Calculated properties

rhombohedral yttrium oxychloride, S-on-Cl substitution (SCl), 1 out of 8 by rVV10 => calculated widest gap near the Fermi level 3.171 eV, calculated gap between filled and empty levels 0.139 eV
trigonal SrRu₂O₆ in P3̄1m, no. 162 by M08-HX (remark: doubtful: the cells may be in different spin or electronic states, so their differences needn't come from the stated change) => calculated widest gap near the Fermi level 2.477 eV; vs measured: band gap = 0.4 eV (single crystal, 10 K, Ru L3 RIXS)
tetragonal CdHgZn₂Se₄ in P4̄2m, no. 111, neutral interstitial Cd (Cdᵢ), simulation box of 32 atoms by HSE06 => calculated widest gap near the Fermi level 1.042 eV, calculated gap between filled and empty levels 1.042 eV
tetragonal Tl₅Te₂Br in I4/mcm, no. 140, Cl-on-Br substitution (ClBr), 1 out of 4 by DD-r2SCANH => calculated widest gap near the Fermi level 0.707 eV, calculated gap between filled and empty levels 0.707 eV
orthorhombic PZO, Ag-on-Pb substitution (AgPb) (8-fold site), 1 out of 8 by PBEsol => calculated widest gap near the Fermi level 2.945 eV, calculated gap between filled and empty levels 0.000 eV
MgC2 in P42/mnm, Pd substituting for Mg, 1 in 16 by GAM (remark: doubtful: the cell's symmetry or starting geometry may have kept it from a lower structure) => calculated widest gap near the Fermi level 2.048 eV, calculated gap between filled and empty levels 2.048 eV
petedunnite (CaZnSi2O6) in C2/c, Ge substituting for Si, 1 in 8 by RS-DDH => calculated widest gap near the Fermi level 7.317 eV, calculated gap between filled and empty levels 7.317 eV
corundum-type In2O3 in R-3c, As substituting for O, 1 in 24 by v2-sregTM => calculated widest gap near the Fermi level 0.604 eV, calculated gap between filled and empty levels 0.261 eV; vs measured: undoped In2O3 (corundum type, R-3c): band gap = 3.0 eV (approximate)
rhombohedral CdO (cadmium(II) oxide) in R3m, no. 160 by HSE06 => calculated widest gap near the Fermi level 1.065 eV, calculated gap between filled and empty levels 1.065 eV; vs measured: CdO (Fm-3m): optical gap = 2.3 eV
tetragonal Ag₂ZnCl₄ in I4̄, no. 82, neutral Ag vacancy (VAg) (site 1 of 2), simulation box of 35 atoms by PBEsol => calculated widest gap near the Fermi level 2.396 eV, calculated gap between filled and empty levels 0.000 eV
rhombohedral AgNO₃ (silver(I) nitrate) in R3̄c, no. 167, Hg-on-Ag substitution (HgAg), 1 out of 6 by PBE0 (remark: doubtful) => calculated widest gap near the Fermi level 1.727 eV
In5Ga3Se8 in P3m1, Si substituting for In (site 5 of 5), 1 in 15 by r2SCAN+D3(BJ) => calculated widest gap near the Fermi level 0.816 eV, calculated gap between filled and empty levels 0.000 eV
tetragonal Rb₂NaLiTe₂ in P4̄m2, no. 115 by GW (G₀W₀@r2SCAN) => calculated widest gap near the Fermi level 3.727 eV, calculated gap between filled and empty levels 3.727 eV
monoclinic Cd₅HgSe₄Te₂ in Cm, no. 8 by HSE06 => calculated widest gap near the Fermi level 0.943 eV, calculated gap between filled and empty levels 0.943 eV
monoclinic Y₂ScInN₄ in C2/m, no. 12, neutral Y vacancy (VY) (site 2 of 2), simulation box of 32 atoms by HSE06 => calculated widest gap near the Fermi level 1.055 eV, calculated gap between filled and empty levels 0.000 eV, net spin moment of the cell 3 μB, largest spin moment on one atom 0.539 μB
rock-salt silver(I) chloride in Fm3̄m, no. 225, Co-on-Ag substitution (CoAg), 1 out of 16 by PBEsol (remark: doubtful) => calculated widest gap near the Fermi level 0.377 eV; vs measured: undoped AgCl (Fm-3m): band gap = 3.2 eV (298 K)